Computed values

* CuGeO<sub>3</sub> (R-3): DFT (r2SCAN) shear modulus 25.3 GPa, Young's modulus of elasticity 68.1 GPa, ν 0.35, theoretical density 3.59 g/cm3, hydrostatic bulk modulus 74.2 GPa, universal elastic anisotropy index 1.5 [experiment: CuGeO3 (Pmma): density = 5.11 g/cm³, bulk modulus = 40 GPa (energy-dispersive synchrotron X-ray diffraction)]
* CaSnF<sub>6</sub> (calcium tin fluoride) (Fm-3m): DFT (r2SCAN) shear modulus 24.7 GPa, Young's modulus of elasticity 65.3 GPa, ν 0.32, theoretical density 3.03 g/cm3, hydrostatic bulk modulus 61.7 GPa, universal elastic anisotropy index 8.0
* HfTiAl4 (F-43m): DFT (r2SCAN) shear modulus 105 GPa, Young's modulus of elasticity 246 GPa, ν 0.17, theoretical density 5.61 g/cm3, hydrostatic bulk modulus 124 GPa, universal elastic anisotropy index 0.02
* Nb<sub>2</sub>Cr<sub>3</sub>Si (niobium chromium silicide) (P6<sub>3</sub>/mmc): DFT (r2SCAN) shear modulus 128 GPa, Young's modulus of elasticity 325 GPa, ν 0.27, theoretical density 7.48 g/cm3, hydrostatic bulk modulus 240 GPa, universal elastic anisotropy index 0.02
* Bi<sub>2</sub>Cs<sub>3</sub>Br<sub>6</sub>Cl<sub>3</sub> (P-3m1): r²SCAN+rVV10 shear modulus 9.0 GPa, Young's modulus of elasticity 23.0 GPa, ν 0.28, theoretical density 4.64 g/cm3, hydrostatic bulk modulus 17.4 GPa, universal elastic anisotropy index 0.01
* MnPd<sub>6</sub>Au<sub>2</sub> intermetallic (C2/m): DFT (r2SCAN) shear modulus 53.5 GPa, Young's modulus of elasticity 145 GPa, ν 0.36, theoretical density 13 g/cm3, hydrostatic bulk modulus 168 GPa, universal elastic anisotropy index 1.2
* Sc<sub>8</sub>SnSb<sub>5</sub> (scandium tin antimonide) (I-4): DFT (r2SCAN) shear modulus 38.7 GPa, Young's modulus of elasticity 99.2 GPa, ν 0.28, theoretical density 5.45 g/cm3, hydrostatic bulk modulus 76.2 GPa, universal elastic anisotropy index 0.08
* V<sub>4</sub>SiSb<sub>2</sub> (I4/mcm): DFT (r2SCAN) shear modulus 78.0 GPa, Young's modulus of elasticity 181 GPa, ν 0.16, theoretical density 6.66 g/cm3, hydrostatic bulk modulus 88.1 GPa, universal elastic anisotropy index 0.09
* Ag2CuPtO4 (P2/m): DFT (r2SCAN) shear modulus 31.8 GPa, Young's modulus of elasticity 88.6 GPa, ν 0.39, theoretical density 8.50 g/cm3, hydrostatic bulk modulus 136 GPa, universal elastic anisotropy index 4.4
* AlZr<sub>2</sub>N MAX phase: DFT (r2SCAN) shear modulus 104 GPa, Young's modulus of elasticity 254 GPa, ν 0.22, theoretical density 5.65 g/cm3, hydrostatic bulk modulus 151 GPa, universal elastic anisotropy index 0.06
* Sc<sub>2</sub>Fe<sub>3</sub>Ga<sub>4</sub> intermetallic (Fmmm): DFT (r2SCAN) shear modulus 46.8 GPa, Young's modulus of elasticity 122 GPa, ν 0.31, theoretical density 6.43 g/cm3, hydrostatic bulk modulus 105 GPa, universal elastic anisotropy index 2.6
* PdGeSe<sub>3</sub> (C2/m): r²SCAN+rVV10 shear modulus 13.5 GPa, Young's modulus of elasticity 34.6 GPa, ν 0.28, theoretical density 5.65 g/cm3, hydrostatic bulk modulus 22.4 GPa, universal elastic anisotropy index 3.9
* FeC6O4Cl2·3H2O (C2/c): r²SCAN+U+rVV10 shear modulus 11.6 GPa, Young's modulus of elasticity 30.2 GPa, ν 0.30, theoretical density 2.28 g/cm3, hydrostatic bulk modulus 22.8 GPa, universal elastic anisotropy index 2.5
* Sr<sub>2</sub>CaPd<sub>4</sub>Ge<sub>3</sub> (strontium calcium palladium germanide) (P-4m2): DFT (r2SCAN) shear modulus 25.9 GPa, Young's modulus of elasticity 69.9 GPa, ν 0.35, theoretical density 6.76 g/cm3, hydrostatic bulk modulus 77.1 GPa, universal elastic anisotropy index 0.10
* BiPtGaO<sub>6</sub> (bismuth platinum gallium oxide) (P-31c): DFT (r2SCAN) shear modulus 84.5 GPa, Young's modulus of elasticity 214 GPa, ν 0.26, theoretical density 9.14 g/cm3, hydrostatic bulk modulus 146 GPa, universal elastic anisotropy index 0.52
* Sr<sub>4</sub>P (strontium phosphide) (Fdd2): r²SCAN+rVV10 shear modulus 11.0 GPa, Young's modulus of elasticity 27.6 GPa, ν 0.25, theoretical density 2.80 g/cm3, hydrostatic bulk modulus 18.6 GPa, universal elastic anisotropy index 0.58
* Ca<sub>2</sub>AgGa<sub>2</sub> intermetallic (C2/m): DFT (r2SCAN) shear modulus 23.8 GPa, Young's modulus of elasticity 61.5 GPa, ν 0.29, theoretical density 4.59 g/cm3, hydrostatic bulk modulus 49.0 GPa, universal elastic anisotropy index 0.27
* FeCo<sub>2</sub>B (iron cobalt boride) (Pnma): DFT (r2SCAN) shear modulus 112 GPa, Young's modulus of elasticity 290 GPa, ν 0.29, theoretical density 8.05 g/cm3, hydrostatic bulk modulus 233 GPa, universal elastic anisotropy index 0.37
* TiFe<sub>6</sub>Si<sub>6</sub> (titanium iron silicide) (P6/mmm): DFT (r2SCAN) shear modulus 121 GPa, Young's modulus of elasticity 294 GPa, ν 0.21, theoretical density 5.76 g/cm3, hydrostatic bulk modulus 169 GPa, universal elastic anisotropy index 0.11
* BaS<sub>2</sub> (barium sulfide) (I4/mcm): r²SCAN+rVV10 shear modulus 22.0 GPa, Young's modulus of elasticity 57.3 GPa, ν 0.30, theoretical density 4.09 g/cm3, hydrostatic bulk modulus 48.7 GPa, universal elastic anisotropy index 0.99 [experiment: BaS2 (YbS2 type, C2/c): density = 3.84 g/cm³ (single crystal, X-ray density, X-ray diffraction)]
* KLiZnO<sub>2</sub> (potassium lithium zinc oxide) (C2/m): DFT (r2SCAN) shear modulus 36.3 GPa, Young's modulus of elasticity 92.3 GPa, ν 0.27, theoretical density 3.75 g/cm3, hydrostatic bulk modulus 66.8 GPa, universal elastic anisotropy index 0.50
* La<sub>2</sub>PdAu intermetallic (P2<sub>1</sub>/m): DFT (r2SCAN) shear modulus 12.1 GPa, Young's modulus of elasticity 34.3 GPa, ν 0.42, theoretical density 9.03 g/cm3, hydrostatic bulk modulus 69.3 GPa, universal elastic anisotropy index 1.8
* Cs<sub>3</sub>TaO<sub>8</sub> (I-42m): DFT (r2SCAN) shear modulus 12.2 GPa, Young's modulus of elasticity 32.4 GPa, ν 0.32, theoretical density 5.13 g/cm3, hydrostatic bulk modulus 29.8 GPa, universal elastic anisotropy index 0.93
* NaTlS<sub>2</sub> (sodium thallium sulfide) (R-3m): DFT (r2SCAN) shear modulus 20.3 GPa, Young's modulus of elasticity 53.2 GPa, ν 0.31, theoretical density 5.44 g/cm3, hydrostatic bulk modulus 45.0 GPa, universal elastic anisotropy index 0.44
* Ba<sub>2</sub>Au<sub>4</sub>AlSi<sub>3</sub> (barium gold aluminum silicide) (P-4m2): DFT (r2SCAN) shear modulus 41.6 GPa, Young's modulus of elasticity 107 GPa, ν 0.28, theoretical density 9.06 g/cm3, hydrostatic bulk modulus 81.2 GPa, universal elastic anisotropy index 0.50
* Sr<sub>2</sub>Au<sub>3</sub>Zn<sub>4</sub>In intermetallic (P-4m2): DFT (r2SCAN) shear modulus 20.5 GPa, Young's modulus of elasticity 55.9 GPa, ν 0.36, theoretical density 8.77 g/cm3, hydrostatic bulk modulus 67.5 GPa, universal elastic anisotropy index 0.32
* Nb14MoIr (P4/mmm): DFT (r2SCAN) shear modulus 54.3 GPa, Young's modulus of elasticity 149 GPa, ν 0.37, theoretical density 9.43 g/cm3, hydrostatic bulk modulus 193 GPa, universal elastic anisotropy index 0.64
* LiTmSn intermetallic (P6<sub>3</sub>mc): DFT (r2SCAN) shear modulus 47.9 GPa, Young's modulus of elasticity 113 GPa, ν 0.18, theoretical density 7.33 g/cm3, hydrostatic bulk modulus 59.3 GPa, universal elastic anisotropy index 0.09
* GaBi intermetallic (Fmmm): r²SCAN+rVV10 shear modulus 6.7 GPa, Young's modulus of elasticity 19.3 GPa, ν 0.44, theoretical density 9.00 g/cm3, hydrostatic bulk modulus 53.6 GPa, universal elastic anisotropy index 12
* In<sub>4</sub>As<sub>3</sub>P (Pmm2): r²SCAN+rVV10 shear modulus 29.8 GPa, Young's modulus of elasticity 77.3 GPa, ν 0.29, theoretical density 5.41 g/cm3, hydrostatic bulk modulus 62.6 GPa, universal elastic anisotropy index 0.69
* Rb2Al2Si3O10 (Fdd2): DFT (r2SCAN) shear modulus 23.1 GPa, Young's modulus of elasticity 55.3 GPa, ν 0.20, theoretical density 2.97 g/cm3, hydrostatic bulk modulus 30.0 GPa, universal elastic anisotropy index 1.1
* YMg8Cu4 (I4/mmm): DFT (r2SCAN) shear modulus 28.3 GPa, Young's modulus of elasticity 73.5 GPa, ν 0.30, theoretical density 3.73 g/cm3, hydrostatic bulk modulus 60.4 GPa, universal elastic anisotropy index 0.91